{"formula": "Ir", "case": "biaxial ε∥ = -0.8%, (111) plane", "xc": "HSEsol", "density of states within about 0.2 eV of the Fermi level [states/eV per atom]": 0.702, "mean Fermi velocity [10⁵ m/s]": 9.720}
{"formula": "In5As4Sb", "sg": "I-4m2", "xc": "HISS+SOC", "computed band gap [eV]": 0.42}
{"formula": "Br4 K1 Rb2 Tl1", "sg": "P2/m, #10", "xc": "PBEsol", "energy of formation [eV per atom]": -1.61}
{"formula": "kesterite-type Cu₂ZnSnSe₄", "xc": "PET-OMAD-S (machine-learned potential)", "mean lattice thermal conductivity at 300 K [W/(m K)]": 6.459, "lattice thermal conductivity across the c axis at 300 K [W/(m K)]": 6.390, "lattice thermal conductivity along the c axis at 300 K [W/(m K)]": 6.596, "mean lattice thermal conductivity at 300 K with a single isotope of each element [W/(m K)]": 6.543, "expt.": "thermal conductivity 3.3 W/(m K) (300 K)"}